## Hf2PtSe4S2 (Cm)
HSE06+D3 results
mean atomic volume: 23.4 Å^3/atom

## ThCs$_2$I$_6$ (No. 225)
PET-OMat-S (machine-learned potential) results
mean atomic volume: 52.6 Å^3/atom

## WC-type zirconium monotelluride
r2SCAN results
mean atomic volume: 24.3 Å^3/atom
expt.: volume 23.68 Å³/atom (diffraction)

## TaMoRuCo2Rh3 (Pm)
PBEsol results
mean atomic volume: 13.2 Å^3/atom

## ordered HgSe$_{0.5}$Te$_{0.5}$ (No. 115)
PBEsol results
mean atomic volume: 31.6 Å^3/atom

## Ti$_6$SnGePt (No. 174)
PBEsol results
mean atomic volume: 16.9 Å^3/atom

## VRuRhZn (F-43m)
r2SCAN results
mean atomic volume: 13.2 Å^3/atom

## CaHF (Pmc21)
SevenNet-l3i5+D3(BJ) (machine-learned potential) results
mean atomic volume: 12.0 Å^3/atom

## ordered Mg$_{0.75}$Cd$_{0.25}$TiN$_2$ (No. 1)
PET-OMat-S+D3(BJ) (machine-learned potential) results
mean atomic volume: 12.7 Å^3/atom

## ordered Tl$_8$Al$_{0.5}$Ga$_{0.5}$ (No. 12)
PET-MAD-S 1.6 (machine-learned potential) results
mean atomic volume: 29.4 Å^3/atom

## AgRbC$_2$ (No. 123)
PBEsol results
mean atomic volume: 26.1 Å^3/atom

## Nb$_2$PdS$_4$Se$_2$ (No. 12)
vdW-DF3-opt2 results
mean atomic volume: 20.0 Å^3/atom